DFT results

compound & symmetry & case & measured & method & remark & calculated minimum direct band gap [eV] \\
\hline
ordered Si$_{0.5}$Sn$_{0.5}$ & R$\bar{3}$m & biaxially strained by +1% in the (11$\bar{2}$0) plane & - & HSE06@PBE & doubtful: the step to a band edge, which was taken from another method's bands, may not hold here & 0.874 \\
ordered W$_{0.5}$Mo$_{0.5}$SSe & P$\bar{3}$m1 & - & W0.5Mo0.5SSe (alloy, P63/mmc): optical gap = 1.74 eV (nanostructure, UV-Vis absorbance) & PBE+D3(BJ) & - & 1.381 \\